Computed values

Q: What does PBEsol0 give for a neutral P monovacancy (site 5 of 7) in InAl₆P₇ [Cm] (supercell size: 42 atoms) (remark: doubtful)?
A: The calculated widest gap near the Fermi level is 0.562 eV and the net spin moment of the cell is 1 μB.

Task: estimate the DFT-HSE06 result for MgCd₄ZnTe₆ [Cm].
Answer: calculated widest gap near the Fermi level 1.696 eV and calculated gap between filled and empty levels 1.696 eV

Q: What does PBE+D3(BJ) give for neutral Li in an interstitial position in Sb₂SeTe₂ [R3m] (supercell size: 35 atoms)?
A: The calculated widest gap near the Fermi level is 0.236 eV and the calculated gap between filled and empty levels is 0.000 eV.
Experiment gives undoped Sb2SeTe2 (R-3m) a band gap of 0.34 eV (296 K, optical transmission).

Q: What does WC give for Cd-site vanadium in MgCdTe₂ [R3m] (biaxially strained by +0.75% in the (0001) plane ({111} in cubic notation), 25% replaced by vanadium)?
A: The calculated widest gap near the Fermi level is 0.535 eV and the calculated gap between filled and empty levels is 0.000 eV.

Task: estimate the DFT (LDA) result for CdZnSSe [R3m].
Answer: calculated widest gap near the Fermi level 1.052 eV and calculated gap between filled and empty levels 1.052 eV
When Cd0.5Zn0.5S0.5Se0.5 (wurtzite, P63mc) is measured, the band gap is 2.43 eV (film, 300 K, optical transmission).

Q: What does DFT-HSE06 give for a neutral O vacancy (site 4 of 8) in MgZn7O8 [Pm] (32-atom cell)?
A: The calculated widest gap near the Fermi level is 2.018 eV and the calculated gap between filled and empty levels is 2.018 eV.

Q: What does PW91 give for a neutral Sn vacancy in ZnSnO3 [R32] (40-atom cell)?
A: The calculated widest gap near the Fermi level is 1.274 eV and the calculated gap between filled and empty levels is 0.000 eV.
As measured, undoped ZnSnO3 (R-3) has a band gap of 3.7 eV (powder, optical absorption).

Q: What does DFT (LDA) give for O-site N (site 2 of 3) in GeSi₂O₆ [C2] (dopant: N, 16.7%)?
A: The calculated widest gap near the Fermi level is 3.298 eV and the calculated gap between filled and empty levels is 0.345 eV.

Q: What does HSE06@PBE give for a neutral Se monovacancy (site 3 of 4) in W₃MoSe₈ [P6̄m2] (supercell size: 36 atoms)?
A: The calculated widest gap near the Fermi level is 1.223 eV and the calculated gap between filled and empty levels is 1.223 eV.

Task: estimate the PBE0@PBE result for SnGeO₄ [Pmn2₁].
Answer: calculated widest gap near the Fermi level 3.618 eV and calculated gap between filled and empty levels 3.618 eV

Q: What does HSE06@PBE give for Mg₄CdS₅ [Cm]?
A: The calculated widest gap near the Fermi level is 3.188 eV and the calculated gap between filled and empty levels is 3.188 eV.

Q: What does PBE0@PBE give for GeSiO₂S₂ [C2]?
A: The calculated widest gap near the Fermi level is 4.306 eV and the calculated gap between filled and empty levels is 4.306 eV.

Q: What does r2SCAN+rVV10 give for Sn-site Li in SnSb₂Se₂Te₂ [R3m] (1 out of 4)?
A: The calculated widest gap near the Fermi level is 0.239 eV and the calculated gap between filled and empty levels is 0.000 eV.

Q: What does vdW-DF-cx give for La-site Y (site 2 of 2) in C-type lanthanum oxide (1 out of 16)?
A: The calculated widest gap near the Fermi level is 3.453 eV and the calculated gap between filled and empty levels is 3.453 eV.
As measured, La2O3 (C-form, Ia-3) has an optical gap of 5.6 eV (film, onset of strong absorption, UV absorption edge).

Q: What does HSE06@PBE give for Sn2GeSiO8 [Cmm2]?
A: The calculated widest gap near the Fermi level is 3.318 eV and the calculated gap between filled and empty levels is 3.318 eV.

Q: What does vdW-DF-cx give for neutral Te on the W site in WMoSe₂Te₂ [P6̄m2] (supercell size: 24 atoms)?
A: The calculated widest gap near the Fermi level is 0.288 eV and the calculated gap between filled and empty levels is 0.000 eV.

Q: What does DFT (LDA) give for neutral H in an interstitial position in silica (SiO₂) [P1] (supercell size: 24 atoms)?
A: The calculated widest gap near the Fermi level is 3.647 eV and the calculated gap between filled and empty levels is 3.647 eV.
Experimentally, undoped SiO2 (phase not stated) has a band gap of 9.0 eV (300 K).

Task: estimate the PBE0 result for Ni3Zn2O8 [P63mc].
Answer: calculated widest gap near the Fermi level 2.535 eV and calculated gap between filled and empty levels 2.535 eV

Q: What does DFT-HSE06 give for α-lithium nitride (ε_biaxial = +1%, strain plane (0001))?
A: The calculated widest gap near the Fermi level is 1.932 eV and the calculated gap between filled and empty levels is 1.932 eV.
In experiments on unstrained Li3N (P6/mmm), the band gap is 2.2 eV (300 K).

Task: estimate the HSE06@PBE result for LiGeTaO5 [C2/c].
Answer: calculated widest gap near the Fermi level 5.791 eV and calculated gap between filled and empty levels 5.791 eV

Task: estimate the DFT (LDA) result for a sheet of thallium(I) oxide (Tl₂O).
Answer: calculated widest gap near the Fermi level 0.837 eV and calculated gap between filled and empty levels 0.837 eV

Task: estimate the HSE06@PBE result for Ge₅Si₃ [P3m1].
Answer: calculated widest gap near the Fermi level 0.901 eV and calculated gap between filled and empty levels 0.901 eV

Q: What does DFT (LDA) give for Cu substituting for Zn in Zn4Te3S [P-43m] (12.5% Cu)?
A: The calculated widest gap near the Fermi level is 0.795 eV and the calculated gap between filled and empty levels is 0.000 eV.

Task: estimate the revTPSS result for Al-site Ge (site 5 of 7) in Al₇P₂As₅ [R3m] (dopant: Ge, 4.76%).
Answer: calculated widest gap near the Fermi level 0.969 eV and calculated gap between filled and empty levels 0.000 eV

Q: What does PBE0 give for Sc3Al2N5 [R-3m]?
A: The calculated widest gap near the Fermi level is 2.015 eV and the calculated gap between filled and empty levels is 2.015 eV.

Q: What does DFT-PBE give for a sheet of tungsten disulfide (WS₂)?
A: The calculated widest gap near the Fermi level is 1.810 eV and the calculated gap between filled and empty levels is 1.810 eV.

Task: estimate the rev-vdW-DF2 result for a neutral Ge vacancy in SnGeO2 [P4/nmm] (32-atom cell).
Answer: calculated widest gap near the Fermi level 0.891 eV and calculated gap between filled and empty levels 0.000 eV

Q: What does HSE06@PBE give for SiGe₅N₈ [Cc]?
A: The calculated widest gap near the Fermi level is 4.208 eV and the calculated gap between filled and empty levels is 4.208 eV.

Task: estimate the HSEsol result for Si-site In in a sheet of silicon disulfide (SiS₂) (1 out of 8).
Answer: calculated widest gap near the Fermi level 3.667 eV, calculated gap between filled and empty levels 0.361 eV, net spin moment of the cell 1 μB and largest spin moment on one atom 0.362 μB

Q: What does DFT-r2SCAN give for a neutral O vacancy (1-fold site) in tetragonal PbTiO3 [P4mm] (30-atom cell)?
A: The calculated widest gap near the Fermi level is 1.459 eV and the calculated gap between filled and empty levels is 0.543 eV.

Task: estimate the TPSS result for CdSb-type zinc monoarsenide.
Answer: calculated widest gap near the Fermi level 0.405 eV and calculated gap between filled and empty levels 0.405 eV
When it is measured, the band gap is 0.9 eV (diffuse reflectance).

Task: estimate the TPSS result for YSc₂InN₄ [Pmm2] (+2% biaxial strain in the (001) plane, indexed on the ordered cell).
Answer: calculated widest gap near the Fermi level 0.746 eV and calculated gap between filled and empty levels 0.746 eV